Simulation summary

Within GGA-PBEsol, tetragonal AgCo2Hf (P4/mmm) (remark: without LO-TO splitting) is found to have a highest zone-center phonon of 249 cm-1.

Within HISS, tetragonal NiRh2ZnC (P4/mmm) (remark: without LO-TO splitting) is found to have a highest zone-center phonon of 507 cm-1.

Within HSE, Sb3Se2 (R-3m) (remark: without LO-TO splitting) is found to have a highest zone-center phonon of 188 cm-1.

Within r²SCAN+rVV10, GeO (Imm2) (at 4 GPa) (remark: without LO-TO splitting) is found to have a highest zone-center phonon of 598 cm-1.

10H-SiC (P3m1) (-0.5% biaxial strain in the (10-10) plane) was studied in r²SCAN (remark: without LO-TO splitting), where its highest zone-center phonon equals 976 cm-1. When unstrained SiC (3-layer polytype, F-43m) is measured, the highest zone-centre phonon is 795 cm⁻¹ (Raman).

Within DFT-LDA, B2 AlPd (+1.2% (001) biaxial strain) (remark: doubtful: the k-mesh, or the interpolation on it, may be too coarse; without LO-TO splitting) is found to have a highest zone-center phonon of 241 cm-1.

Rb2PdS2 (Immm) (+1% uniaxial strain along [100]) was studied in r²SCAN (remark: without LO-TO splitting), where its highest zone-center phonon equals 314 cm-1.

Within MACE-MPA-0 (machine-learned potential), orthorhombic ordered Al2Hf0.5Ti0.5O5 (Amm2) (remark: without LO-TO splitting) is found to have a highest zone-center phonon of 841 cm-1.